Computed values

[r2SCAN] Ga2NbMn (P2_1), lattice parameters set to MnNbSi2 values: magnetic moment = 0.55 μB/atom
[PBEsol+SOC] SnGe (P2/c): DOS within ~0.2 eV of E_F = 0.467 states/eV per atom
[PBE] Ho3Mn2Si3 (Cmcm): a-axis length = 4.131 Å, b = 10.69 Å, lattice parameter c = 13.72 Å
[r2SCAN] cinnabar HgTe, -1% (0001) biaxial strain: V/N = 32.5 A^3/atom [expt.: unstrained HgTe (F-43m): volume 34.01 Å³/atom (diffraction)]
[PBE] Ni3CoO4 (Cmmm) (remark: doubtful): DOS within ~0.2 eV of E_F = 0.694 states/eV per atom
[rigid-ion Morse (force field)] ZnMg7O8 (Cmmm), uniaxially strained by -2.25% along [100]: strain energy per atom = 4.089 meV atom⁻¹, uniaxial stress (tension positive) = -6.244 GPa
[PBE] MgHgSe2 (P3m1): V/N = 28.8 A^3/atom
[PBEsol] YbMn2SbBi (P3m1), uniaxially strained by +1.6% along [0001], zero transverse strain (remark: doubtful): DOS within ~0.2 eV of E_F = 0.263 states/eV per atom